Simulation summary

DFT-PBE predicts that hausmannite (Mn3O4) has a lattice parameter a of 5.754 Å and a cell parameter along the c axis of 9.570 Å. In experiments on Mn3O4 (I41/amd), a = 5.76, c = 9.46 Å (hausmannite).

DFT-PBEsol predicts that LaAu2Ge2 (I4/mmm) has a lattice parameter a of 4.419 Å and a cell parameter along the c axis of 10.440 Å. In experiments on it, a = 4.422, c = 10.45 Å (ThCr2Si2-type tetragonal, 300 K, powder XRD).